Simulation summary

crystal; space group; system; method; remark; result; measured
HfZr₃C₄; #65; -; r2SCAN-L; -; density of states within about 0.2 eV of the Fermi level 0.136 states/eV per atom; -
BiSbSe2Te; P21/m; -; rVV10; -; formation energy -0.24 eV/atom; -
Cd₂SbAsS₄Br₂; #8; -; r2SCAN+rVV10+SOC; -; calculated band gap 1.45 eV; -
VPbO2; R-3m; +2% uniaxial strain along [1-100]; LDA; -; "density of states within about 0.2 eV of the Fermi level 0.909 states/eV per atom; mean Fermi velocity 2.225 10⁵ m/s; spin polarisation near the Fermi level 89.71 %; largest spin moment on one atom 1.659 μB"; -
Sc₂In₃GaN₆; #12; -; r²SCAN; -; volume 11.7 Å³/atom; -
Ba₂TlInBr₅Cl; #1; -; r²SCAN; -; "lowest optical phonon at the zone centre (negative if imaginary) 31.91 cm⁻¹; mean electronic relative permittivity 3.194; long-wavelength refractive index (mean over directions) 1.787"; -
In3Al2PSb4; R3m; +1% biaxial strain in the (0001) plane; optB88-vdW; -; volume 32.7 Å³/atom; -
CoAlCu; #107; -; HSE06; without LO-TO splitting; highest zone-center phonon 325 cm-1; -
anti-ReO3 Cu₃N; -; -; PBEsol; -; volume 13.6 Å³/atom; volume 13.87 Å³/atom (diffraction)
PbSn₂ZnSe₃S; #8; -; PBEsol; doubtful; "mean electronic relative permittivity 14.65; long-wavelength refractive index (mean over directions) 3.828"; -
Lu₂InSn₃O₆; #12; -; HSE06; -; volume 16.4 Å³/atom; -
Sr₃Ca₃GeO₈; #12; under biaxial strain of +1.5% in the (001) plane; PBEsol; -; "energy relative to the unstrained cell 4.623 meV/atom; mean in-plane stress, positive in tension 3.147 GPa"; -
Cu₂GaAlSe₃S; #1; -; HSE06; -; mean distance from S to its 4 nearest neighbours 2.306 Å; -
Cr₂FeAl; #47; -; mTASK; doubtful; "density of states within about 0.4 eV of the Fermi level 0.630 states/eV per atom; spin polarisation near the Fermi level -34.52 %; largest spin moment on one atom 3.247 μB"; -
HfMoTi₂S₈; #156; -; r2SCAN+rVV10; -; "density 4.421 g/cm³; mean distance to the nearest neighbour 2.449 Å; lattice constant a 3.430 Å; lattice constant c 23.10 Å; mean distance from the Mo site to its 6 nearest neighbours 2.452 Å"; -
Cs₃RbN₆I₂; #75; -; r²SCAN; -; formation energy -0.76 eV/atom; -